Simulation summary

| crystal | symmetry | case | theory | remark | result | experimental value |
|---|---|---|---|---|---|---|
| rhombohedral Pt | R-3m, #166 | - | r2SCAN | - | mean atomic volume 15.4 Å3/atom | Pt (Fm-3m): volume 15.09 Å³/atom (diffraction) |
| Au2AgCu | Immm | - | PBEsol | - | wavenumber of the lowest-lying optical phonon at the Brillouin zone centre (negative if imaginary) 82.78 1/cm; electron-phonon coupling parameter 0.171; electronic mean free path ℓ at room temperature 35.30 nm | - |
| chalcopyrite AlCuS2 | - | uniaxial strain ∥ [001]: +2% | HSE06 | - | calculated direct band gap 3.156 eV | unstrained AlCuS2 (chalcopyrite, I-42d): band gap 3.49 eV (direct) |
| cubic La3OY | Pm-3m, #221 | - | r2SCAN | - | mean atomic volume 28.0 Å3/atom | - |
| tetragonal CaH4KRb | I4mm, #107 | - | BLYP | - | formation energy from the elements -0.51 eV atom⁻¹ | - |
| TiMoSi2C4 | P3m1 | at 8 GPa | r2SCAN+SOC | - | average DOS within approximately ±0.2 eV of the Fermi level 0.220 states/eV per atom | - |
| trigonal Au2Hg2MgY | P-3m1, #164 | in the unit cell of MgYAu2Zn2 | r2SCAN | - | average DOS within approximately ±0.2 eV of the Fermi level 0.384 states/eV per atom | - |
| orthorhombic Cu2NiTa4 | Cmmm, #65 | - | EAM (force field) | - | mean atomic volume 15.1 Å3/atom | - |
| Ga4GeSb2Te | I-42m | - | TASK | - | harmonic average of the effective mass of holes over crystal directions 0.113 m_0 | - |
| cubic InTi3 | Pm-3n, #223 | - | r2SCAN | - | B_0 115 GPa | - |
| NaLiGeF6 | P312 | - | r2SCAN | - | calculated direct band gap 7.516 eV | - |
| tetragonal Au2GaLuS4 | I-4, #82 | - | HSE06 | - | mean atomic volume 23.3 Å3/atom | - |
| MoW5Co2 | P-4m2 | - | SevenNet-0 (machine-learned potential) | - | formation energy from the elements -0.04 eV atom⁻¹ | - |
| monoclinic HgMgS4Sn2 | P2/m, #10 | - | PBEsol | - | calculated electronic band gap 0.00 eV | - |
| tetragonal F5K2P | I4mm, #107 | - | HSE06 | - | calculated direct band gap 6.552 eV | - |
| trigonal Rb6SSeTe2 | P3, #143 | - | optB86b-vdW | doubtful | m_e* 0.51 m_0 | - |